PtS2 in P63mc by PET-MAD-S 1.6+D3(BJ) (machine-learned potential) => mean atomic volume 18.9 Å^3/atom [measured: PtS2 (P-3m1): volume = 18.26 Å³/atom (diffraction)]
Al2Cd3ZnSr2Si2 in C2 by HISS => mean atomic volume 22.3 Å^3/atom
RuIr3 in Pm-3m by PET-OMat-S (machine-learned potential) => mean atomic volume 14.3 Å^3/atom
Hf2AlC in R3m by r²SCAN => mean atomic volume 16.6 Å^3/atom
SrNa2S2 in P-3m1 by r²SCAN => mean atomic volume 24.6 Å^3/atom
SnTiO4 in I-4m2, (001)-plane biaxial strain: +3% by LDA => mean atomic volume 12.6 Å^3/atom
Ca4Zn in I4/mmm by vdW-DF3-opt1 => mean atomic volume 32.8 Å^3/atom
In3YN4 in P-43m by PBEsol => mean atomic volume 16.1 Å^3/atom
NiS in R-3m by optB86b-vdW => mean atomic volume 15.7 Å^3/atom [measured: NiS (R3m): volume = 13.96 Å³/atom (diffraction)]
NiAs-type CuSn by rev-vdW-DF2 => mean atomic volume 19.0 Å^3/atom [measured: volume = 19.33 Å³/atom (diffraction)]
chalcopyrite CdGeP2 in I-42d by HSE06 => mean atomic volume 22.5 Å^3/atom [measured: volume = 22.15 Å³/atom (diffraction)]
Sc6CoPtCu4 in C2/m by SevenNet-l3i5 (machine-learned potential) => mean atomic volume 17.1 Å^3/atom
GaV2C in P6_3/mmc, (0001)-plane biaxial strain: +3% by HSE06 => mean atomic volume 12.0 Å^3/atom
ScAlN2 in P4/mmm, at 1.5 GPa by PET-OMat-S (machine-learned potential) => mean atomic volume 10.1 Å^3/atom
AgHg2InSe2S2 in Cm by HISS+SOC => mean atomic volume 26.4 Å^3/atom
Al4P3Sb in P3m1 by GFN1-xTB (tight binding) => mean atomic volume 22.2 Å^3/atom
Hf2CSb in P6_3/mmc by SevenNet-l3i5 (machine-learned potential) (remark: doubtful: it relaxed to a cell whose proportions differ from the given one's by over 8%) => mean atomic volume 17.6 Å^3/atom
B2 BaTe, at a pressure of 6 GPa by PBEsol+D3(BJ) => mean atomic volume 31.1 Å^3/atom [measured: BaTe (Fm-3m) at ambient pressure: volume = 42.62 Å³/atom (diffraction)]
PtBaO3 in Cmcm by HSE06 => mean atomic volume 13.5 Å^3/atom
Cd2KCsP2 in P-3m1 by PET-OMat-S (machine-learned potential) => mean atomic volume 31.3 Å^3/atom
Al2BaS2Se2 in Cccm by HSE12s => mean atomic volume 27.5 Å^3/atom
IrRuBaGe2 in I-4m2 by SevenNet-0 (machine-learned potential) => mean atomic volume 21.8 Å^3/atom
SnIn2ZnP4 in I-42m by HSE12s => mean atomic volume 24.2 Å^3/atom
Al2Mo in P4/mmm by r²SCAN => mean atomic volume 19.0 Å^3/atom